| crystal | space group | system | method | result | lab value |
|---|---|---|---|---|---|
| TaV3C2N2 | P3m1 | - | DFT (PBEsol) | bulk resistivity at room temperature 68.6 micro-ohm cm | - |
| CuRuP | F-43m | same cell size and shape as RuPdP | r2SCAN meta-GGA | average nearest-neighbor distance ⟨dNN⟩ 2.408 angstrom; average nearest-neighbor distance at the 4-coordinate Cu site 2.408 angstrom | - |
| zircon-type VLuO4 | I4_1/amd | - | HSE06 hybrid DFT | mean atomic volume 12.8 Å³ per atom | volume = 12.80 Å³/atom (298 K, diffraction) |
| PbSrSe2 | P4/mmm | - | vdW-DF-C09 | mean atomic volume 29.4 Å³ per atom | - |